According to r2SCAN+rVV10, an α-Al$_{4}$SiC$_{4}$(10-10) slab has a surface formation energy of 2.0 J/m2. When HgWO4 (C2/c) is measured, the density is 9.212 g/cm³ (monoclinic). At the r2SCAN level, mercury tungstate (space group C2/c) shows a volumetric mass density of 9.07 g/cm³, an energy relative to the most stable decomposition products of -29 meV per atom and a cohesive energy (E$_{coh}$) of 5.00 eV/atom. According to HSE06, ilmenite-type ZnSiO3 (space group R-3) has a theoretical minimum vertical gap between the valence and conduction bands of 6.18 eV. At the HSE06 level, Ba4Hf3O10 (space group I4/mmm) shows a net magnetization of 0.0 μ_B/atom. In the lab, Ta2C (hexagonal) shows a cohesive energy of 8.58 eV per atom (atomization energy from thermochemical data at 298 K). In the lab, Ta2C (phase not stated) shows a density of 15.1 g/cm³ (298 K, specific gravity relative to water). At the r2SCAN level, tantalum hemicarbide (space group Pbcn) shows a volumetric mass density of 15.02 g/cm³, an energy relative to the most stable decomposition products of 51 meV per atom, a cohesive energy (E$_{coh}$) of 8.49 eV/atom and an electronic DOS g(E$_{F}$) of 0.28 per eV per atom. At the r2SCAN level, glaserite-type Rb$_{3}$NaRu$_{2}$O$_{8}$ shows a largest atomic magnetic moment of 0.78 Bohr magnetons, a saturation magnetic polarisation J$_{s}$ of 0.00 T and a FM stabilisation energy against the most favourable competing order of -5 meV per magnetic atom. According to r2SCAN+rVV10, Be1 Fe1 Te2 (space group P-4m2) has a K$_{0}$ of 53 GPa. At the diffusion Monte Carlo on cohesion (with LDA's fixed nodes, against r2SCAN+rVV10) level, antifluorite Rb2Te (space group Fm-3m) shows a cohesive energy correction ΔE$_{coh}$ from diffusion quantum Monte Carlo of -0.03 eV/atom. Measurements on SnTe (Fm-3m) find a cohesive energy of 568 kJ/mol (heats of formation). Measurements on SnTe (cubic, Fm-3m) find a density of 6.45 g/cm³. According to r2SCAN+rVV10, tin telluride (space group Pnma) has a volumetric mass density of 6.31 g/cm³, an energy relative to the most stable decomposition products of 14 meV per atom and a cohesive energy (E$_{coh}$) of 3.22 eV/atom. According to HSE06, Ge1 In1 Se1 (space group R-3m) has a theoretical minimum vertical gap between the valence and conduction bands of 0.57 eV. At the r2SCAN level, ThRu (space group Cmcm) shows a volumetric mass density of 12.40 g/cm³, an energy relative to the most stable decomposition products of -113 meV per atom, a cohesive energy (E$_{coh}$) of 6.66 eV/atom and an electronic DOS g(E$_{F}$) of 0.60 per eV per atom. At the the RPA on formation and cohesion (on r2SCAN's orbitals) level, Mn2FeAl3 (space group P4/mmm) (remark: from α-Mn) shows a ΔE$_{f}$^RPA of -0.278 eV/atom. Experimentally, NbCo2 (Fd-3m) has a Young's modulus of 290 GPa (nanoindentation). At the r2SCAN level, C15 NbCo2 (space group Fd-3m) shows a shear modulus G of 88 GPa and a Young's modulus of elasticity of 231 GPa. According to r2SCAN, a dicesium disulfide(011) slab (space group Immm) has an ionisation energy of 3.0 eV. In the lab, ScVO4 (I41/amd) shows a density of 3600 kg/m³, or 3.6 g/cm³. According to r2SCAN, zircon scandium vanadate has a volumetric mass density of 3.78 g/cm³, an energy relative to the most stable decomposition products of -55 meV per atom and a cohesive energy (E$_{coh}$) of 6.48 eV/atom. Experimentally, SbSeI (Pnma) has a band gap of 1.7 eV. According to HSE06, antimony selenoiodide (space group Pnma) has a theoretical VBM–CBM gap of 2.0 eV. Experimentally, Ta4AlC3 (P63/mmc) has a band gap of 0 eV (β, metallic, no gap). According to PBEsol+DMFT at 600 K with a fixed double counting, paramagnetic, Ta4AlC3 (space group P63/mmc) has a DMFT-calculated electronic gap of the paramagnet of 0.0 eV, a m*/m$_{DFT}$ from DMFT of 1.05, a coefficient of the T-linear electronic heat capacity per formula unit in DMFT of 7.0 mJ/(mol K²), a highest DMFT-calculated instantaneous local moment along the quantization axis of 1.66 Bohr magnetons and a maximum persistent local magnetic moment along one axis in the paramagnetic state (DMFT) of 0.05 Bohr magnetons. At the r2SCAN level, BaNdEuNbO6 (space group P-1) shows an enthalpy of formation of -3.3 eV/atom. At the HSE06 level, Cl1 O1 Rb3 (space group Pnma) shows a theoretical VBM–CBM gap of 2.5 eV. According to r2SCAN, La1 P1 Pt1 (space group P6$_{3}$/mmc) has a cell volume per atom of 21 Å^3/atom. According to r2SCAN, FePd6Bi (space group P4/mmm) has an enthalpy of formation of -0.2 eV/atom. At the r2SCAN level, Ir5 Ru4 (space group I4/mmm) shows a net magnetization of 0.0 μ_B/atom. According to r2SCAN, V5Te8 (space group C2/m) has a net magnetization of 0.7 μ_B/atom. According to r2SCAN, the (110) surface of Ti2Pd3 (space group Cmcm) has a WF of 4.0 eV.